Sr2CoRuO6 (C2/m), double counting: following, kelvin: 600 / PBEsol+DMFT at 600 K, paramagnetic / E_g (DMFT, paramagnetic) 0.6 eV / maximum persistent local magnetic moment along one axis in the paramagnetic state (DMFT) 3.6 μB / largest instantaneous local magnetic moment along one axis from DMFT 3.70 μB
Li2CoFe3O6 (#5) / r²SCAN+U / volumetric mass density 4.97 g/cm^3 / energy relative to competing phases 42 meV/atom
PdPtF6 (R-3) / r2SCAN meta-GGA / average volume per atom 13.1 Å³/atom; vs measured: volume 13.11 Å³/atom (diffraction)
Sc3TiFe2Si4 (#8) / r2SCAN meta-GGA / average volume per atom 15.8 Å³/atom
Rb2SnSi2O7 (#166) / DFT (PBE) / average volume per atom 14.9 Å³/atom
KIO4 (#13) / r2SCAN meta-GGA / total magnetic moment per atom 0.00 μ_B/atom
NaLu2PS2 (#166) / HSE06 hybrid DFT / theoretical E_g (direct) 2.42 eV
Lu2HfO4F2 (#164) / HSE06 hybrid DFT / total magnetic moment per atom 0.00 μ_B/atom
LiAuI4 (#2) / r²SCAN+rVV10 / average volume per atom 34.2 Å³/atom; vs measured: LiAuI4 (P21/c): volume 33.09 Å³/atom (diffraction)
K2SiF6 (P-3m1) / the Bethe-Salpeter equation (on r²SCAN's bands) / BSE-calculated electron–hole binding energy of the lowest-lying spin-singlet exciton 1.863 eV / energy offset ΔE of the lowest optically bright exciton from the lowest singlet state 545 meV / total oscillator strength of the lowest bright exciton 3.17 per nm³ / f_osc (first bright exciton, optimal polarization) 9.5 per nm³ / singlet–triplet energy gap ΔE_ST 259.4 meV
YRh3B2 (#191), nonmagnetic calculation / r2SCAN meta-GGA / average volume per atom 13.1 Å³/atom
YRu3Si2 (#191) / r2SCAN meta-GGA (remark: the magnetic order is undecided) / total magnetic moment per atom 0.16 μ_B/atom
UHfN2 (I41/amd) / r2SCAN meta-GGA / average volume per atom 13.1 Å³/atom
YBiSe3 (P21/m) / r²SCAN+rVV10 / theoretical E_g (direct) 1.85 eV
GdRu6SnC2 (#225) / r2SCAN meta-GGA / average volume per atom 13.8 Å³/atom
Ag2CO3 (#11) / an optimally tuned hybrid with spin-orbit coupling / theoretical energy band gap 3.12 eV; vs measured: band gap 2.5 eV (monoclinic)